{"formula": "SnZrPb2O6", "sg": "P4/mmm", "xc": "PBE0@PBE", "calculated band gap [eV]": 4.26}
{"formula": "RuCo4Si10", "sg": "C2/m", "case": "at 4 GPa", "xc": "DFT-PBE", "density of states within about 0.4 eV of the Fermi level [states/eV per atom]": 0.321}
{"formula": "rocksalt PbTe", "sg": "Fm-3m", "measured": "highest zone-centre phonon 31.7 cm⁻¹ (a transverse optical mode, at 300 K)", "xc": "MACE-MPA-0 (machine-learned potential)", "remark": "without LO-TO splitting", "highest zone-center phonon [cm-1]": 33}
{"formula": "Ge2As2Te5", "sg": "P-3m1", "xc": "DFT (LDA)", "remark": "doubtful: the gap is so narrow that the bands may be inverted", "hole mass (harmonic mean over directions) [m_e]": 0.052}